formula & space group & case & experimental value & method & remark & result \\
\hline
ordered Hg$_{0.5}$Zn$_{0.5}$Te & P$\bar{4}$m2, No. 115 & -2.25% uniaxial strain along [110] & - & PET-OMat-S+D3(BJ) (machine-learned potential) & - & volume 31 Å³ per atom \\
ordered Sn$_{0.5}$Ge$_{0.5}$S & Pmn2$_1$, No. 31 & at 8 GPa & - & rVV10 & - & volume 20 Å³ per atom \\
ordered Si$_{0.5}$Sn$_{0.5}$ & Fm$\bar{3}$m, No. 225 & - & - & GGA-PBEsol & doubtful: it includes the strain energy of another functional's geometry & energy relative to the R3m phase 75.70 meV atom⁻¹ \\
ordered PbS$_{0.5}$Se$_{0.5}$ & P4/mmm, No. 123 & +2% uniaxial strain along [001] & unstrained PbS0.5Se0.5 (alloy, Fm-3m): band gap 0.33 eV (300 K) & GGA-PBEsol & doubtful: the gap is so narrow that the bands may be crossed or inverted & computed smallest direct gap 0.104 eV \\
WSiO$_4$ & Pnc2, No. 30 & - & - & AM05 & - & volume 9 Å³ per atom \\
Ga$_3$P$_2$As & I$\bar{4}$m2, No. 119 & - & - & PET-OMAD-S (machine-learned potential) & - & volume 21 Å³ per atom \\
CaGdPt$_2$B$_2$ & Pmc2$_1$, No. 26 & - & - & PBE+U & - & heat of formation -0.6 eV per atom \\
CdMnSe$_2$ & Cm, No. 8 & - & - & MACE-MPA-0 (machine-learned potential) & - & heat of formation -0.5 eV per atom \\
Sn$_2$GeGa & Cm, No. 8 & - & - & GGA-PBEsol & - & heat of formation 0.0 eV per atom \\
ordered Zr$_{0.25}$Ti$_{0.75}$O$_2$ & Cmmm, No. 65 & - & - & GFN1-xTB (tight binding) & - & hole effective mass m$_h$* harmonically averaged over directions 0.879 m₀ \\
TiMoHf$_2$ & Fm$\bar{3}$m, No. 225 & - & - & GGA-PBE & - & isotropic Poisson ratio (VRH) 0.372; longitudinal wave speed c$_L$ in a polycrystal 4.070 km s⁻¹; transverse sound velocity v$_t$ of the polycrystalline aggregate 1.838 km s⁻¹; Debye temperature from elastic constants 230.7 K \\
KBiTi$_2$O$_6$ & Fm$\bar{3}$m, No. 225 & - & - & mBJ & doubtful & hole effective mass m$_h$* harmonically averaged over directions 1.647 m₀ \\